AlCdCuSc (F$\bar{4}$3m, No. 216) was studied in PBEsol, where its theoretical band gap equals 0.00 eV.

Ga$_{6}$Zn$_{3}$Nb$_{4}$Si$_{3}$ (Pmm2, No. 25) was studied in LDA (remark: doubtful: it includes the strain energy of another functional's geometry), where its ΔE$_{f}$ equals -0.32 eV per atom.

Within PBEsol, Mo$_{2}$NbHf (P2/m, No. 10) (remark: without LO-TO splitting) is found to have a highest optical phonon frequency at Γ of 230 1/cm.

Within PBE, Zn$_{3}$CdS$_{3}$Se (Cm, No. 8) (+1.6% biaxial strain parallel to (001)) is found to have an atomic volume of 22.8 Å³/atom.

In experiments on unstrained BaS (rock-salt, Fm-3m), the electronic permittivity is 4.64. rock-salt BaS (Fm-3m) (+2% uniaxial strain along [001]) was studied in PBE, where its minimum optical phonon frequency ω$_{min}$ at the Γ point (imaginary modes negative) equals 110.9 1/cm and its orientationally averaged electronic relative permittivity ε$_{r}$,∞ equals 4.776.

Within PBEsol, CuCd4As3 (P-6m2) is found to have a cell length a of 4.707 Å, a cell parameter along the c axis of 8.792 Å, a ρ of 7.263 g/cm³ and a ⟨d$_{NN}$⟩ of 2.728 Å.

Measurements on Ca2N (R-3m) find a volume of 24.02 Å³/atom (298 K, diffraction). Ca2N (R-3m) was studied in LDA, where its atomic volume equals 22.3 Å³/atom.

Within PBE+D3(BJ), PtZrS$_{4}$ (P2/m, No. 10) (-1% uniaxial strain parallel to [010]) is found to have an atomic volume of 19.6 Å³/atom.

ordered InSb$_{0.25}$As$_{0.75}$ (P$\bar{4}$3m, No. 215) (ε$_{biax}$ = +3% in the (001) plane, all other strains zero) was studied in GFN1-xTB (tight binding), where its strain energy per atom equals 16.51 meV atom⁻¹ and its mean in-plane stress (negative in compression) equals 2.780 GPa.

Within PBEsol, Na3Cl2F (I4/mmm) is found to have a ρ of 2.290 g/cm³, a ⟨d$_{NN}$⟩ of 2.480 Å, a cell length a of 3.823 Å, a cell parameter along the c axis of 15.77 Å and an average distance from the Na site to the atoms in its nearest-neighbour shell of 2.592 Å.

TiSi (Cmmm) (+2% biaxial strain in the (001) plane) was studied in LDA, where its average DOS within approximately ±0.2 eV of the Fermi level equals 0.556 states/eV per atom, its strain energy per atom equals 7.616 meV atom⁻¹ and its mean in-plane stress (negative in compression) equals 4.241 GPa.

Within PBE, a 2D sheet of GeBi$_{2}$Te$_{4}$ is found to have an IP of 5.21 eV.

Within MS2, BiCuOTe (P4/nmm, No. 129) (+1% biaxial strain parallel to (001)) is found to have an atomic volume of 19.1 Å³/atom.

ordered HgS$_{0.5}$Se$_{0.5}$ (P3m1, No. 156) (+2.4% biaxial strain parallel to (0001)) was studied in PBE (remark: without LO-TO splitting), where its highest optical phonon frequency at Γ equals 217 1/cm.

Measurements on SrRuO3 (orthorhombic distorted perovskite (GdFeO3 type), Pnma) find a saturation moment per atom of 0.28 μB (high-field magnetization). SrRuO3 (I4/mcm) was studied in WC, where its total magnetic moment per atom equals 0.32 Bohr magnetons per atom.

Within PBEsol, ordered Ge$_{0.5}$Si$_{0.5}$O$_{2}$ (Cmmm, No. 65) (+2.4% uniaxial strain parallel to [100]) is found to have a strain energy per atom of 6.997 meV atom⁻¹ and a σ (uniaxial, tension positive) of 10.49 GPa.

Within PBEsol, Hf3MoN2 (Amm2) (+2.4% uniaxial strain along [001]) is found to have an average DOS within approximately ±0.2 eV of the Fermi level of 0.532 states/eV per atom, a strain energy per atom of 9.096 meV atom⁻¹ and a σ (uniaxial, tension positive) of 8.168 GPa.

Within PBE, ScGa$_{3}$O$_{6}$ (Cm, No. 8) is found to have a theoretical min. direct gap of 2.498 eV.

CuCoNb (Imma, No. 74) was studied in r2SCAN, where its d$_{max}$ from Nb to its first coordination shell equals 2.977 Å.

Rh$_{2}$LiAs (Fm$\bar{3}$m, No. 225) was studied in optB88-vdW, where its theoretical band gap equals 0.00 eV.

Sn$_{2}$SrCaO$_{6}$ (P4/mmm, No. 123) was studied in PBEsol, where its theoretical min. direct gap equals 2.425 eV.

When TiO2 (anatase, I41/amd) is measured, the hole mass is 0.8 m_e (298 K). Within optB88-vdW, TiO2(B) (C2/m) is found to have a m$_{h}$* (harmonic average over directions) of 3.682 mₑ.

Within PBE, ordered Sr$_{0.5}$Ca$_{0.5}$F$_{2}$ (R$\bar{3}$m, No. 166) (+1.5% biaxial strain parallel to (0001)) (remark: without LO-TO splitting) is found to have a highest optical phonon frequency at Γ of 321 1/cm.

When ZnSe (P63mc) is measured, the band gap is 2.8 eV (wurtzite, 300 K, direct). wurtzite ZnSe (P63mc) was studied in revPBE, where its theoretical band gap equals 1.22 eV.